Calculated properties

When MgZnSi2N4 (space group Pc) (+2.4% uniaxial strain along [010], other dimensions held) is calculated with DFT-PBEsol, the hole eff. mass (directional harmonic avg.) is 1.121 mₑ, the E_strained − E_unstrained is 5.767 meV per atom and the uniaxial tensile stress (negative in compression) is 7.907 GPa. When NaLaRu2O6 (space group P4/mmm) is calculated with DFT-PBE, the enthalpy of formation is -1.66 eV atom⁻¹. We ran DFT-PBEsol on SnCoCu2S4 (space group Fmm2) (+1% biaxial strain in the (001) plane) and found that its average volume per atom is 18.7 A^3/atom. Experiment gives unstrained SnCoCu2S4 (I-42m) a volume of 19.63 Å³/atom (diffraction). When CdIn2F4 (space group I4/mmm) is calculated with DFT-PBEsol, the enthalpy of formation is -1.76 eV atom⁻¹. We ran DFT-PBEsol on GaCuSeTe (space group P3m1) and found that its enthalpy of formation is -0.28 eV atom⁻¹. When Pb4SSe2Te (space group C2/m) is calculated with LDA (VWN) (remark: doubtful), the conduction-band effective mass is 0.11 mₑ. We ran DFT-PBEsol on CdAu4La2Ge (space group R-3m) and found that its average volume per atom is 22.1 A^3/atom. We ran DFT-PBEsol on ScYCe2O6 (space group P3m1) and found that its net magnetization is 0.20 Bohr magnetons per atom. When SnSi4C5 (space group I-4) is calculated with DFT (LDA), the average volume per atom is 10.9 A^3/atom. We ran SevenNet-l3i5 (machine-learned potential) on Zn3MgSe4 (space group R-3m) and found that its enthalpy of formation is -0.60 eV atom⁻¹. We ran PBE+D3(BJ) on Mo4S2Se3Te3 (space group Pm) (+1.5% uniaxial strain along [100]) and found that its longest center-to-vertex distance in the Se coordination polyhedron is 2.652 Å and its average lateral strain is -0.459 %. When PtLi2C2 (space group P-3m1) is calculated with SevenNet-0 (machine-learned potential), the Voigt–Reuss–Hill shear modulus is 23.44 GPa, the E_Hill is 62.48 GPa, the elastic stiffness c11 is 46.90 GPa, the elastic stiffness c12 is 29.17 GPa, the elastic stiffness c13 is 34.55 GPa and the elastic stiffness c33 is 489.5 GPa. When NiPdSi2 (space group P21/m) (-0.75% biaxial strain in the (001) plane) is calculated with DFT (LDA), the density of states N(E) averaged over approximately EF ± 0.2 eV is 0.322 states/eV per atom. We ran GW (G0W0 from LDA) on wurtzite AlP (space group P63mc) (+3.38% shear strain between [11-20] and [0001]) and found that its theoretical Eg (direct) is 3.162 eV. In the lab, unstrained AlP (F-43m) shows a smallest direct gap of 3.6 eV (298 K). We ran GW (G0W0 from PBE) on TaLi5O5 (space group C2/m) and found that its theoretical band-gap energy is 5.72 eV. We ran DFT (r2SCAN) on FeBiO3 (space group R3c) (+2% biaxial strain in the (10-10) plane) and found that its net magnetization is 0.88 Bohr magnetons per atom. Experimentally, FeBiO3 (perovskite) has a saturation moment per atom of 0.01 μB (in a saturating field, 5 K, weak ferromagnetism of canted antiferromagnet, epitaxial film, SQUID magnetometry).